Computed values

## Al3As2Sb [Imm2], +1.5% biaxial strain in the (010) plane
DFT-PBEsol results
remark: without LO-TO splitting
highest zone-center phonon frequency: 343 cm-1

## LaPdGe2Sn [I4mm]
DFT-PBEsol results
remark: without LO-TO splitting
highest zone-center phonon frequency: 232 cm-1

## La₂Au₄Zn₂GaSn [C222, no. 21]
DFT-HSE06 results
remark: without LO-TO splitting
highest zone-center phonon frequency: 186 cm-1

## Heusler TiPd2Sn [Fm-3m]
DFT-HSE06 results
remark: without LO-TO splitting
highest zone-center phonon frequency: 189 cm-1

## V₇Cr [I4/mmm, no. 139], -1.5% biaxial strain in the (001) plane
DFT-r2SCAN results
remark: without LO-TO splitting
highest zone-center phonon frequency: 293 cm-1

## pyrite-type GeN2 [Pa-3]
MACE-MPA-0 (machine-learned potential) results
remark: without LO-TO splitting
highest zone-center phonon frequency: 572 cm-1

## K₂PdO₂ [Cmc2₁, no. 36]
DFT-r2SCAN results
remark: without LO-TO splitting
highest zone-center phonon frequency: 533 cm-1

## ZrTiRu [I4mm]
PET-OMat-S (machine-learned potential) results
remark: without LO-TO splitting
highest zone-center phonon frequency: 286 cm-1

## ordered Zn₀.₆Hg₀.₄Te [R3m, no. 160]
PET-MAD-S 1.6 (machine-learned potential) results
remark: without LO-TO splitting
highest zone-center phonon frequency: 193 cm-1

## Pb₄Cd₂S₃Se₃ [C2/m, no. 12]
DFT-PBEsol results
remark: without LO-TO splitting
highest zone-center phonon frequency: 212 cm-1

## GdIr₂Ga₂ [I4/mmm, no. 139], +2% uniaxial strain along [001], other dimensions held
DFT-PBEsol results
remark: without LO-TO splitting
highest zone-center phonon frequency: 251 cm-1

## NbRh [P4/mmm, no. 123], +3.6% shear strain between [100] and [001]
HISS results
remark: without LO-TO splitting
highest zone-center phonon frequency: 234 cm-1

## Al₃PAsSb [P3m1, no. 156], +2.4% biaxial strain in the (11-20) plane
DFT-PBEsol results
remark: without LO-TO splitting
highest zone-center phonon frequency: 403 cm-1

## TaB₂ [Pmmn, no. 59]
DFT-PBEsol results
remark: without LO-TO splitting
highest zone-center phonon frequency: 722 cm-1

## Ga₃Al₂As₄Sb [Imm2, no. 44]
DFT-r2SCAN results
remark: without LO-TO splitting
highest zone-center phonon frequency: 379 cm-1

## Li3PO4 [I-42m]
PET-OMat-S (machine-learned potential) results
remark: without LO-TO splitting
highest zone-center phonon frequency: 964 cm-1
lab value: Li3PO4 (Pnma): highest zone-centre phonon = 1153 cm⁻¹ (powder, infrared absorption)

## W₃VC₄ [Cmm2, no. 35]
PET-MAD-S 1.6 (machine-learned potential) results
remark: without LO-TO splitting
highest zone-center phonon frequency: 676 cm-1

## nine-layer rhombohedral BaRuO₃, -3.6% uniaxial strain along [11-20]
PET-OMat-S (machine-learned potential) results
remark: without LO-TO splitting
highest zone-center phonon frequency: 609 cm-1
lab value: unstrained BaRuO3 (9-layer polytype, R-3m): highest zone-centre phonon = 625 cm⁻¹ (single crystal, 300 K, Raman scattering)

## HfNi₄Au [F4̄3m, no. 216]
DFT-HSE06 results
remark: without LO-TO splitting
highest zone-center phonon frequency: 372 cm-1

## SrCa₂As₂ [P3̄m1, no. 164]
DFT-r2SCAN results
remark: without LO-TO splitting
highest zone-center phonon frequency: 219 cm-1

## Cd₂Hg₂ZnS₅ [Imm2, no. 44]
DFT-PBEsol results
remark: without LO-TO splitting
highest zone-center phonon frequency: 294 cm-1

## Al2NP [P3m1], +0.5% biaxial strain in the (0001) plane
DFT-r2SCAN results
remark: without LO-TO splitting
highest zone-center phonon frequency: 753 cm-1

## Ba2Sr2P2O [I4/mmm], +2% biaxial strain in the (001) plane
DFT-r2SCAN results
remark: without LO-TO splitting
highest zone-center phonon frequency: 304 cm-1

## Re2GaC [R3m]
DFT-r2SCAN results
remark: doubtful; without LO-TO splitting
highest zone-center phonon frequency: 673 cm-1